DFT results

Within PET-OMat-S (machine-learned potential), Hg2SSe (R3m) is found to have a volume per atom of 28.9 Å³ per atom. Within rev-vdW-DF2, Ge2BiSbS5 (R3m) is found to have a volume per atom of 23.5 Å³ per atom. α-MnTe (P63/mmc) was studied in PBEsol, where its volume per atom equals 21.5 Å³ per atom. When MnTe (P63/mmc) is measured, the volume is 26.62 Å³/atom (diffraction). Ga2Al2N3As (Cm) (-0.75% uniaxial strain along [001]) was studied in PET-OMAD-S (machine-learned potential), where its volume per atom equals 13.3 Å³ per atom. Co5SiC2 (I4/mcm) was studied in PBE, where its volume per atom equals 9.2 Å³ per atom. Within PBE+D3, MgHgZn3Se5 (magnesium mercury zinc selenide) (R3m) (remark: doubtful: the cell isn't fully relaxed) is found to have a volume per atom of 24.8 Å³ per atom. Within PBEsol, CaPd2As2 (calcium palladium arsenide) (I4/mmm) (-3% biaxial strain in the (001) plane) is found to have a volume per atom of 18.1 Å³ per atom. PbZnO2 (lead zinc oxide) (P4/nmm) (+1% biaxial strain in the (001) plane) was studied in PBEsol, where its volume per atom equals 17.8 Å³ per atom. YInN2 (yttrium indium nitride) (P4/mmm) was studied in PBEsol, where its volume per atom equals 13.6 Å³ per atom. CdZn3S2Se2 (P3m1) (at 8 GPa) was studied in Stillinger-Weber (force field), where its volume per atom equals 20.5 Å³ per atom. Within PBEsol, CuPt-ordered InGaAs2 is found to have a volume per atom of 25.5 Å³ per atom. MgZr2As3Cl (P4/mmm) was studied in MACE-MPA-0 (machine-learned potential), where its volume per atom equals 22.3 Å³ per atom. Ce3Ga (Pm-3m) was studied in PET-OMat-S (machine-learned potential), where its volume per atom equals 25.2 Å³ per atom. Within MACE-MPA-0 (machine-learned potential), PbZrO3 (lead zirconium oxide) (Amm2) (at 1.5 GPa) is found to have a volume per atom of 15.1 Å³ per atom. Experiment gives PbZrO3 (Amm2) at ambient pressure a volume of 14.36 Å³/atom (diffraction). Within WC, Ba2ZrSnO6 (barium zirconium tin oxide) (P4/mmm) (+1.5% biaxial strain in the (100) plane) is found to have a volume per atom of 14.8 Å³ per atom. Ge2ZrSnO6 (R3m) (at 6 GPa) was studied in PET-MAD-S 1.6 (machine-learned potential), where its volume per atom equals 13.4 Å³ per atom. Within rev-vdW-DF2, Ga3B3N5P (P-6m2) is found to have a volume per atom of 13.7 Å³ per atom. Within GFN1-xTB (tight binding), Sn2Si3Ge5 (Imm2) (+1% biaxial strain in the (001) plane) is found to have a volume per atom of 25.1 Å³ per atom. Within rev-vdW-DF2, HfOs intermetallic (Pm-3m) (-1% biaxial strain in the (111) plane) is found to have a volume per atom of 16.7 Å³ per atom. Measurements on unstrained HfOs (Pm-3m) find a volume of 16.99 Å³/atom (diffraction). Within PBEsol, zinc-blende SiGe (+0.8% biaxial strain in the (001) plane) is found to have a volume per atom of 21.4 Å³ per atom. FeZnSSe (Cm) was studied in CHGNet 0.3.0 (machine-learned potential), where its volume per atom equals 21.6 Å³ per atom. V6BiN2 (vanadium bismuth nitride) (P312) was studied in LDA, where its volume per atom equals 13.1 Å³ per atom. Within PBEsol, FeVO3 (iron vanadium oxide) (R3c) (-3% biaxial strain in the (0001) plane) (remark: doubtful) is found to have a volume per atom of 9.3 Å³ per atom. Within PET-OMat-S+D3(BJ) (machine-learned potential), Y2Sc2InN5 (yttrium scandium indium nitride) (R3m) is found to have a volume per atom of 12.8 Å³ per atom.